Simulation summary

formula & symmetry & case & method & remark & result & observed \\
\hline
AgO4I & I-42m & +1% biaxial strain in the (001) plane & PBE+D3(BJ) & without LO-TO splitting & maximum zone-center phonon frequency (no LO-TO splitting) 764 1/cm & - \\
layered lithium nickel oxide & R-3m, No. 166 & +2.4% biaxial strain in the (0001) plane & DFT-PBEsol & - & net magnetization 0.25 μ_B/atom & - \\
PdSeS & P2_1/c, No. 14 & +2% uniaxial strain along [001], other dimensions held & rev-vdW-DF2 & - & σ (uniaxial, tension positive) 2.766 GPa & - \\
GeTiN2 & R-3m, No. 166 & - & DFT-PBE & - & average volume per atom 11.1 A^3/atom & - \\
Ge2ZrTiO6 & R3m, No. 160 & +2.4% uniaxial strain along [0001] & SevenNet-0 (machine-learned potential) & - & energy difference ΔE with respect to the unstrained lattice 2.093 meV atom⁻¹; σ (uniaxial, tension positive) 1.977 GPa & - \\
calcium magnesium sulfide CaMgS2 & R-3m, No. 166 & - & MACE-MPA-0 (machine-learned potential) & - & average volume per atom 20.5 A^3/atom & - \\
Pd & Fm-3m & - & DFT (LDA) & - & density of states within about 0.2 eV of the Fermi energy 2.059 states/eV per atom; average electron speed at the Fermi level 3.034 10⁵ m/s; G_Hill 62.12 GPa; polycrystalline Young's modulus (Hill) 171.1 GPa; C11 275.3 GPa; C12 210.8 GPa & shear modulus = 46.15 GPa (cubic, 298 K), Young's modulus = 121 GPa (isotropic mean value), C11 = 221 GPa (fcc, single crystal), C12 = 176 GPa (single crystal, 300 K) \\
lead zirconium niobium oxide Pb3ZrNb2O9 & P4mm, No. 99 & +0.8% uniaxial strain along [001] & MACE-MPA-0 (machine-learned potential) & - & average volume per atom 14.5 A^3/atom & - \\
Bi2Sb2SeTe5 & - & freestanding sheet & DFT-PBE & doubtful & electron affinity 4.44 eV & - \\
ordered In0.5Ga1.5O3 & R3, No. 146 & +2.4% uniaxial strain along [0001] & DFT-PBE & - & energy difference ΔE with respect to the unstrained lattice 4.327 meV atom⁻¹; σ (uniaxial, tension positive) 5.402 GPa & - \\
ZrNbO4 & P-4m2 & - & DFT (LDA) & - & density of states within about 0.2 eV of the Fermi energy 0.637 states/eV per atom & - \\
Ta5CN4 & R-3m, No. 166 & at 4.5 GPa & DFT-PBEsol & - & density of states within about 0.2 eV of the Fermi energy 0.370 states/eV per atom & - \\
barium lead hafnium oxide BaPbHf2O6 & P4/mmm, No. 123 & - & MACE-MPA-0 (machine-learned potential) & - & bulk modulus K 168 GPa & - \\
ordered Ga0.5Al0.5As & Cm, No. 8 & - & DFT-PBEsol & - & directionally averaged hole effective mass (harmonic mean) 0.178 m0 & - \\
Al3GaN2As2 & Fmm2, No. 42 & - & DFT-PBE & - & average volume per atom 16.3 A^3/atom & - \\
Cs2AgBiF6 & Fm-3m & - & PBEsol+D3(BJ) & - & effective mass of electrons 0.73 m0 & - \\